fluorite NpO2: calculated and measured properties

### Volume
| source | value | notes |
|---|---|---|
| MACE-MPA-0 (machine-learned potential) | 13.04 Å³/atom | calculated |
| r2SCAN | 13.34 Å³/atom | calculated |
| rVV10+U | 13.99 Å³/atom | calculated |
| HSE06 | 13.2 Å³/atom | calculated |
| r2SCAN-L | 13.37 Å³/atom | calculated |
| r2SCAN+U | 13.41 Å³/atom | calculated |
| PET-OMat-S (machine-learned potential) | 13.13 Å³/atom | calculated |
| PBEsol | 12.59 Å³/atom | calculated |
| HSEsol | 12.91 Å³/atom | calculated |
| lab | 13.37 Å³/atom | diffraction |

### Lattice constant a
| source | value | notes |
|---|---|---|
| PBEsol | 5.326 Å | calculated |
| lab | 5.434 Å | fluorite type |
| lab | 5.425 Å | cubic |

### Formation energy
| source | value | notes |
|---|---|---|
| r2SCAN+U | -3.662 eV/atom | calculated |
| HSE06 | -3.679 eV/atom | calculated |
| r2SCAN | -3.689 eV/atom | calculated |
| MACE-MPA-0 (machine-learned potential) | -3.317 eV/atom | calculated |
| PBEsol | -3.068 eV/atom | calculated |
| lab | -1074 kJ/mol, or -3.71 eV/atom | formation enthalpy, fluorite, 298 K, combustion calorimetry |
| lab | -256.7 kcal/mol, or -3.711 eV/atom | formation enthalpy, 298 K, oxygen bomb calorimetry |
| lab | -1074 kJ/mol, or -3.7104 eV/atom | formation enthalpy, single crystal, 298.15 K |
| lab | -1079 kJ/mol, or -3.726 eV per atom | formation enthalpy, at 298 K |